First-principles data

At the PBE+D3(BJ) level, GaAl3O6 (R3) shows a calculated band gap of 4.89 eV. Measurements on GaAl3O6 (alloy, R-3c) find a band gap of 7.88 eV (film, XPS energy-loss onset).
According to r2SCAN, GaLu3N4 (#221) has a calculated band gap of 0.00 eV.